Calculated properties

hybrid DFT (HSE06) gives the monoclinic Ni5Pt2Fe2(100) surface in C2/m (12.0 Å thick) a work function of 4.35 eV.
DFT (PBEsol) predicts that the tetragonal SnLaMg2Ge(100) surface in I4mm (8.8 Å thick) has a work function of 3.68 eV.
DFT (PBEsol) predicts that the (010) surface of Mg3In2Ga in Cmmm (20.4 Å film) has a work function of 3.87 eV.
r2SCAN+rVV10+SOC predicts that the (100) surface of MgPdGa in Pnma (11.6 Å film) has a work function of 3.84 eV.
hybrid DFT (HSE06) predicts that the monoclinic Ca8Sr4Ba(110) surface in C2/m (15.5 Å thick) has a work function of 2.67 eV.
DFT (PBEsol) gives the (101) surface of Y5Pd4In in P4/mmm (6.9 Å film) a work function of 3.88 eV.
rVV10 predicts that an atomically thin sheet of 2H-niobium(IV) telluride in P63/mmc (1 ML) has a work function of 5.15 eV.
DFT (r2SCAN) gives a (100)-oriented film of Nb2HfSi2 (slab thickness of about 10 Å, indexed in the ordered cell, Nb atoms nearest the surface replaced with Zr) a work function of 3.65 eV.
DFT (r2SCAN) gives the hexagonal GaCuNb4C2(11-20) surface in P-6m2 (4.7 Å thick) a work function of 3.76 eV.
DFT (PBEsol) gives the (100) surface of PtPd5 in C2/m (4.5 Å film) a work function of 5.45 eV.
hybrid DFT (HSE06) predicts that the tetragonal MnBaP(100) surface in P4/nmm (5.7 Å thick) (remark: doubtful) has a work function of 2.62 eV.
HISS gives the tetragonal SnPt2LaP(110) surface in P4/nmm (8.9 Å thick) a work function of 4.14 eV.
DFT (r2SCAN) gives the tetragonal CuPdSrGe2(100) surface in I-4m2 (4.3 Å thick) a work function of 3.54 eV.
hybrid DFT (HSE06) gives the tetragonal Co4WTi5(110) surface in P4/mmm (6.4 Å thick) a work function of 4.46 eV.
SOGGA gives a (100)-oriented film of nickel disulphide (~9 Å thick, outermost S replaced by Se) a work function of 4.82 eV.
HSE12s gives a (0001)-oriented film of CuPt2 (roughly 13 angstroms thick) a work function of 5.81 eV.
hybrid DFT (HSE06) gives the (001) surface of rock-salt InSe in Fm-3m (17.4 Å film) a work function of 4.24 eV. Experimentally, InSe (R3m) has a work function of 4.5 eV ((001) face, XPS secondary-electron cutoff).
DFT (r2SCAN) predicts that the (10-10) surface of Zr2N in P-3m1 (14.1 Å film) has a work function of 3.17 eV.
r2SCAN+SOC gives the tetragonal Ir2Ti2Y(100) surface in I4/mmm (4.2 Å thick) a work function of 3.83 eV.
DFT (PBEsol) gives the AlB2-type molybdenum diboride(11-20) surface (4.5 Å thick) a work function of 5.24 eV.
HSE12 predicts that the (10-10) surface of Sc3Rh4Cu in R-3m (5.1 Å film) has a work function of 3.67 eV.
BEEF-vdW predicts that the tetragonal Al5Rh4Ru(110) surface in P4/mmm (6.3 Å thick) has a work function of 4.94 eV.
TASK predicts that the tetragonal Pd8W(110) surface in I4/mmm (17.4 Å thick) has a work function of 4.25 eV.
hybrid DFT (HSE06) predicts that the monoclinic NiPt2Y3(010) surface in P21/m (8.7 Å thick) has a work function of 3.48 eV.
HISS gives the (11-20) surface of Zr2GaC in R3m (4.9 Å film) a work function of 3.24 eV.
hybrid DFT (HSE06) predicts that a (110) film of PdAl (about 10 Å thick, with Ga for the outermost Al) has a work function of 4.66 eV.
DFT (r2SCAN) gives the orthorhombic AlPtY(010) surface in Pnma (8.7 Å thick) a work function of 3.95 eV.
DFT (r2SCAN) predicts that the tetragonal GaReSi(110) surface in P4/nmm (9.0 Å thick) has a work function of 4.38 eV.
DFT (r2SCAN) predicts that the hexagonal Ga3PdSc2(10-10) surface in P63/mmc (9.1 Å thick) has a work function of 3.44 eV.
hybrid DFT (HSE06) gives the yttrium hypocarbide electride(11-20) surface (8.9 Å thick) a work function of 2.75 eV. Experiment gives Y2C (R-3m) a work function of 2.9 eV (polycrystal, photoelectron spectroscopy).
DFT (r2SCAN) gives the tetragonal Ga2AuRhSr(110) surface in P4/nmm (4.4 Å thick) a work function of 3.86 eV.
hybrid DFT (HSE06) predicts that the trigonal Y2SrS3(11-20) surface in P-3m1 (7.9 Å thick) has a work function of 2.27 eV.